Computed values

4H-gold by PET-OMat-S (machine-learned potential) → second-order elastic constant C44 9.42 GPa
InAl2As3 (space group P3m1) by PET-MAD-S 1.6 (machine-learned potential) → second-order elastic constant C44 29.93 GPa
NaHgSb (space group P63/mmc) by PET-MAD-S 1.6+D3(BJ) (machine-learned potential) → second-order elastic constant C44 7.90 GPa, Poisson's ratio (Hill) 0.304, v_L (polycrystal) 2.753 km/s, v_t (polycrystal) 1.460 km/s, Debye temperature Θ_D from the average sound velocity 158.9 K
Mg2HfSnO6 (space group R3) by SevenNet-0 (machine-learned potential) → second-order elastic constant C44 82.77 GPa, Poisson's ratio (Hill) 0.283, v_L (polycrystal) 6.446 km/s, v_t (polycrystal) 3.544 km/s, Debye temperature Θ_D from the average sound velocity 519.0 K
ilmenite-type zinc metasilicate (space group R-3) by PET-OMat-S (machine-learned potential) → second-order elastic constant C44 21.00 GPa
Sn2CGe (space group P-4m2) by PET-OMAD-S (machine-learned potential) → second-order elastic constant C44 41.81 GPa
TaVGe2 (space group R-3m) by PET-OMat-S (machine-learned potential) (remark: not the ground state) → second-order elastic constant C44 91.69 GPa, Poisson's ratio (Hill) 0.365, v_L (polycrystal) 4.618 km/s, v_t (polycrystal) 2.130 km/s, Debye temperature Θ_D from the average sound velocity 277.7 K
body-centered cubic tungsten by LAK → second-order elastic constant C44 139.4 GPa, Poisson's ratio (Hill) 0.287, v_L (polycrystal) 5.192 km/s, v_t (polycrystal) 2.836 km/s, Debye temperature Θ_D from the average sound velocity 372.4 K; vs experiment: C44 = 160 GPa (bcc), Poisson's ratio = 0.28 (bulk), longitudinal speed of sound = 5221 m/s, or 5.221 km/s (293 K, annealed), transverse speed of sound = 2870 m/s, or 2.87 km/s (bcc), Debye temperature = 315 K (bcc, calorimetric)
CuAu-I-type Ga2AsSb by PET-OMAD-S (machine-learned potential) → second-order elastic constant C44 43.41 GPa, Poisson's ratio (Hill) 0.247, empirical-model Hv 4.941 GPa, v_L (polycrystal) 4.221 km/s, v_t (polycrystal) 2.447 km/s, Debye temperature Θ_D from the average sound velocity 274.6 K
B4 magnesium oxide by rigid-ion Morse (force field) → second-order elastic constant C44 40.75 GPa, Poisson's ratio (Hill) 0.387, v_L (polycrystal) 7.415 km/s, v_t (polycrystal) 3.178 km/s, Debye temperature Θ_D from the average sound velocity 466.3 K; vs experiment: MgO (Fm-3m): longitudinal speed of sound = 9.692 km/s, Debye temperature = 946 K (limit as T approaches 0 K); MgO (cubic, Fm-3m): Poisson's ratio = 0.175 (293 K, polycrystal average from single-crystal data); MgO (rock salt, Fm-3m): transverse speed of sound = 6.039 km/s (293 K, Hill average of single-crystal constants, resonance)
HfMoN2 (space group P-3m1) by PET-OMat-S (machine-learned potential) → second-order elastic constant C44 192.0 GPa, Poisson's ratio (Hill) 0.262, v_L (polycrystal) 6.501 km/s, v_t (polycrystal) 3.694 km/s, Debye temperature Θ_D from the average sound velocity 549.1 K
Sc7InN8 (space group R-3m) by PET-OMat-S (machine-learned potential) → second-order elastic constant C44 118.2 GPa, Poisson's ratio (Hill) 0.217, v_L (polycrystal) 8.796 km/s, v_t (polycrystal) 5.287 km/s, Debye temperature Θ_D from the average sound velocity 766.6 K
Ca2Sb (space group I4/mmm) by DFT (PBEsol) → second-order elastic constant C44 24.26 GPa, Poisson's ratio (Hill) 0.205, v_L (polycrystal) 4.476 km/s, v_t (polycrystal) 2.726 km/s, Debye temperature Θ_D from the average sound velocity 286.9 K
Ti3C2Si (space group P63/mmc) by PET-OMAD-S (machine-learned potential) → second-order elastic constant C44 161.3 GPa, Poisson's ratio (Hill) 0.207, v_L (polycrystal) 8.805 km/s, v_t (polycrystal) 5.350 km/s, Debye temperature Θ_D from the average sound velocity 774.2 K; vs experiment: Poisson's ratio = 0.2 (polycrystal), longitudinal speed of sound = 9100 m/s (312 MAX phase), transverse speed of sound = 5570 m/s (312 MAX phase), Debye temperature = 813 K (polycrystal, from elastic constants, resonant ultrasound spectroscopy)
TaRuRhAl (space group P4mm) by PET-OMat-S (machine-learned potential) → second-order elastic constant C44 90.02 GPa, Poisson's ratio (Hill) 0.347, v_L (polycrystal) 5.146 km/s, v_t (polycrystal) 2.492 km/s, Debye temperature Θ_D from the average sound velocity 339.3 K
BaMg2Sb2 (space group P-3m1) by MACE-MPA-0 (machine-learned potential) → second-order elastic constant C44 27.97 GPa, Poisson's ratio (Hill) 0.252, v_L (polycrystal) 3.991 km/s, v_t (polycrystal) 2.299 km/s, Debye temperature Θ_D from the average sound velocity 237.7 K
rock-salt niobium carbide by DFT (PBEsol) → second-order elastic constant C44 174.9 GPa, Poisson's ratio (Hill) 0.225, v_L (polycrystal) 8.778 km/s, v_t (polycrystal) 5.229 km/s, Debye temperature Θ_D from the average sound velocity 775.5 K; vs experiment: C44 = 150 GPa (rock salt, single crystal), Poisson's ratio = 0.21 (fcc), Debye temperature = 761 K (calorimetric, per gram-atom of alloy, low-temperature heat capacity)
In4NPAs2 (space group R3m) by PET-MAD-S 1.6 (machine-learned potential) → second-order elastic constant C44 25.31 GPa
2H-gallium antimonide by AM05 → second-order elastic constant C44 25.53 GPa, Poisson's ratio (Hill) 0.240, empirical-model Hv 4.702 GPa, v_L (polycrystal) 4.094 km/s, v_t (polycrystal) 2.393 km/s, Debye temperature Θ_D from the average sound velocity 256.5 K; vs experiment: GaSb (F-43m): Poisson's ratio = 0.248 (isotropic average of measured elastic constants), microindentation hardness = 4.48 GPa, longitudinal speed of sound = 4.26 km/s (298 K), transverse speed of sound = 2.52 km/s, Debye temperature = 265 K (bulk value)
CaHfO2 (space group R3m) by MACE-MPA-0 (machine-learned potential) → second-order elastic constant C44 21.49 GPa, Poisson's ratio (Hill) 0.383, v_L (polycrystal) 3.921 km/s, v_t (polycrystal) 1.710 km/s, Debye temperature Θ_D from the average sound velocity 224.6 K
Co10NiCu (space group P3m1) by EAM (force field) → second-order elastic constant C44 61.23 GPa, Poisson's ratio (Hill) 0.334, v_L (polycrystal) 5.502 km/s, v_t (polycrystal) 2.748 km/s, Debye temperature Θ_D from the average sound velocity 410.6 K
TiCo2Al2 (space group I4/mmm) by PET-OMat-S (machine-learned potential) → second-order elastic constant C44 129.0 GPa, Poisson's ratio (Hill) 0.274, v_L (polycrystal) 6.492 km/s, v_t (polycrystal) 3.624 km/s, Debye temperature Θ_D from the average sound velocity 505.5 K
HfCu2Al (space group P4mm) by PET-OMat-S (machine-learned potential) → second-order elastic constant C44 72.11 GPa, Poisson's ratio (Hill) 0.334
wurtzite aluminum phosphide by MACE-MPA-0 (machine-learned potential) → second-order elastic constant C44 36.48 GPa
BaAl2SnO6 (space group P4/mmm) by MACE-MPA-0 (machine-learned potential) → second-order elastic constant C44 28.53 GPa, Poisson's ratio (Hill) 0.395
YCu2Lu (space group Fm-3m) by r2SCAN meta-GGA → second-order elastic constant C44 39.66 GPa, Poisson's ratio (Hill) 0.288, v_L (polycrystal) 4.032 km/s, v_t (polycrystal) 2.201 km/s, Debye temperature Θ_D from the average sound velocity 269.6 K
CsLiNb2O6 (space group R3) by MACE-MPA-0+D3(BJ) (machine-learned potential) → second-order elastic constant C44 8.68 GPa, Poisson's ratio (Hill) 0.313, v_L (polycrystal) 4.408 km/s, v_t (polycrystal) 2.301 km/s, Debye temperature Θ_D from the average sound velocity 294.4 K
RuIr2Si6 (space group I4/mmm) by PET-OMat-S (machine-learned potential) → second-order elastic constant C44 51.28 GPa, Poisson's ratio (Hill) 0.382, v_L (polycrystal) 5.578 km/s, v_t (polycrystal) 2.440 km/s, Debye temperature Θ_D from the average sound velocity 328.3 K
BaPbZr2O6 (space group P4/mmm) by PET-OMat-S+D3(BJ) (machine-learned potential) → second-order elastic constant C44 71.94 GPa
CSi3 (space group R3m) by SevenNet-0 (machine-learned potential) → second-order elastic constant C44 44.29 GPa
YIn2N3 (space group P-3m1) by PET-OMAD-S (machine-learned potential) → second-order elastic constant C44 78.54 GPa, Poisson's ratio (Hill) 0.270, v_L (polycrystal) 6.043 km/s, v_t (polycrystal) 3.394 km/s, Debye temperature Θ_D from the average sound velocity 476.7 K
GeSn2SSe2 (space group P3m1) by PET-OMAD-S (machine-learned potential) → second-order elastic constant C44 29.62 GPa, Poisson's ratio (Hill) 0.301, v_L (polycrystal) 3.469 km/s, v_t (polycrystal) 1.851 km/s, Debye temperature Θ_D from the average sound velocity 213.7 K